Computed values

At the MACE-MPA-0 (machine-learned potential) level, WMoNiAl (F-43m) shows an average volume per atom of 14.1 Å^3/atom.
According to r2SCAN meta-GGA, HgZn4S5 (I-4) (-0.8% biaxial strain in the (001) plane) has an average volume per atom of 20.5 Å^3/atom.
At the TPSS level, Zr2AuZn (P4/mmm) shows an average volume per atom of 18.8 Å^3/atom.
According to DFT-LDA, Pb3Si2C3 (Fmm2) has an average volume per atom of 18.2 Å^3/atom.
In experiments on Na2S2O5 (P21/c), the volume is 14.71 Å³/atom (153 K, diffraction). According to DFT (PBEsol), Na2S2O5 (P2_1/m) has an average volume per atom of 14.1 Å^3/atom.
In the lab, unstrained SiO2 (C2/c) shows a volume of 11.38 Å³/atom (diffraction). At the DFT (PBEsol) level, coesite (SiO2) (C2/c) (-1.2% biaxial strain in the (100) plane) shows an average volume per atom of 11.4 Å^3/atom.
At the MS0 level, CaAg2GeS4 (I222) (+0.75% [100] uniaxial strain) shows an average volume per atom of 22.6 Å^3/atom.
As measured, InVO4 (Cmcm) has a volume of 13.53 Å³/atom (diffraction). According to PET-OMAD-S (machine-learned potential), orthorhombic indium vanadate has an average volume per atom of 13.6 Å^3/atom.